Simulation summary

r2SCAN+rVV10 run on Cd6K2Te7 [P4_2nm] (remark: without LO-TO splitting) finished: top optical phonon = 201 cm⁻¹
r2SCAN+U run on Cu2O8SnTi2 [C2/m] (remark: without LO-TO splitting) finished: top optical phonon = 694 cm⁻¹
PBE0 run on Er4O24RbTa2TlW4 [C2] (remark: without LO-TO splitting) finished: top optical phonon = 989 cm⁻¹
r2SCANh run on S2SnZn [P6_3mc] (remark: without LO-TO splitting) finished: top optical phonon = 345 cm⁻¹
r2SCANh run on LiTaOF4 [P4/n] (remark: without LO-TO splitting) finished: top optical phonon = 678 cm⁻¹
r2SCAN run on Ba2FO4RbSi [I4/mcm] (remark: without LO-TO splitting) finished: top optical phonon = 890 cm⁻¹
r2SCANh run on K2CdSiTe2Se2 [Fmm2] (remark: without LO-TO splitting) finished: top optical phonon = 403 cm⁻¹
r2SCAN run on MnP5Si3 [P1] (remark: without LO-TO splitting) finished: top optical phonon = 522 cm⁻¹
r2SCAN0 run on pyrite-type silicon(IV) oxide (remark: without LO-TO splitting) finished: top optical phonon = 866 cm⁻¹ [lab value: SiO2 (rutile (stishovite), P42/mnm): highest zone-centre phonon = 967 cm⁻¹ (Raman scattering)]
r2SCAN+U run on MnTiGeO5 [P-1] (remark: without LO-TO splitting) finished: top optical phonon = 889 cm⁻¹
r2SCAN run on KO8Re2Tl [P1] (remark: without LO-TO splitting) finished: top optical phonon = 1000 cm⁻¹
HSEsol run on CsCuSe4TiZn [Ama2] (remark: without LO-TO splitting) finished: top optical phonon = 377 cm⁻¹
r2SCAN+U run on PuWO6 [R-3] (remark: without LO-TO splitting) finished: top optical phonon = 912 cm⁻¹
r2SCAN run on pyrochlore yttrium dititanate (remark: without LO-TO splitting) finished: top optical phonon = 785 cm⁻¹
r2SCAN run on GaO3Sc [Pna2_1] (remark: without LO-TO splitting) finished: top optical phonon = 783 cm⁻¹
r2SCAN+U run on Ba6Ga2Mg2O30OsSr4Ta2W3 [Immm] (remark: without LO-TO splitting) finished: top optical phonon = 833 cm⁻¹